Simulation summary

| compound | symmetry | case | functional | remark | result | lab value |
|---|---|---|---|---|---|---|
| Re2Mo2S2Se5Te | P3m1 | 2 + 2 superlattice | PBE+D3(BJ) | - | heat of formation -0.41 eV/atom | - |
| InBr | Cmcm | - | GGA-PBEsol | - | heat of formation -0.73 eV/atom | formation enthalpy = -41.9 kcal/mol (298 K) |
| ScGaN₂ | P3m1 | - | GGA-PBEsol | - | heat of formation -1.12 eV/atom | - |
| Sn₂Ge₂S₄Se₃Te | P3m1 | m/n superlattice, m = 4, n = 4 | DFT-LDA | - | atomic volume 22.0 Å³ per atom | - |
| Ba2ZrTiO6 | P4/mmm | 1 + 1 superlattice | GGA-PBEsol | - | theoretical energy gap 1.86 eV | Ba2ZrTiO6 (alloy, Pm-3m): band gap = 3.3 eV (diffuse reflectance) |
| LuTlPI | - | sheet | r2SCAN meta-GGA | doubtful | VBM depth below vacuum 5.55 eV | - |
| Cs₂PdC₂ | P3̄m1 | - | PET-MAD-S 1.6 (machine-learned potential) | - | heat of formation -0.10 eV/atom | - |
| SnSe2 | - | sheet, two layers, turned 180°, Se over Se | HSE06@PBE | - | theoretical energy gap 1.21 eV | - |
| Fe2Co3Pt3 | P-4m2 | - | GGA-PBEsol | - | DOS near E_F (about ±0.4 eV) 0.914 states/eV per atom; near-E_F spin polarization -50.39 %; maximum site-projected spin moment 3.036 μB | - |
| PtPdTe₄ | P2/m | - | GGA-PBEsol | - | DOS near E_F (about ±0.4 eV) 0.430 states/eV per atom | - |
| Al | Fm3̄m | - | PW91 | - | DOS near E_F (about ±0.4 eV) 0.397 states/eV per atom; free-carrier plasma energy averaged over all directions 12.51 eV; ρ × λ (directional average) 4.987 10⁻¹⁶ Ω m² | plasma energy = 15 eV, product of resistivity and mean free path = 7.6 10⁻¹⁶ Ω m² (single crystal, by Fuchs' model, residual resistivity against thickness) |
| rock-salt TiN | Fm3̄m | - | GGA-PBE | - | DOS near E_F (about ±0.4 eV) 0.408 states/eV per atom | - |
| IrNi₂Cu₃ | P3m1 | - | GGA-PBE | - | theoretical energy gap 0.00 eV | - |
| InGaSSe | - | sheet, 2L, θ = 180°, S atop Se | PET-MAD-S 1.6+D3(BJ) (machine-learned potential) | - | interlayer binding energy E_b of the two sheets 0.161 J m⁻² | - |
| CsCl-type CsBr | Pm3̄m | - | B3LYP | - | theoretical energy gap 6.22 eV | band gap = 7.3 eV |
| SiGeTeS₃ | P1 | m/n superlattice, m = 1, n = 1 | GGA-PBE | - | atomic volume 27.6 Å³ per atom | - |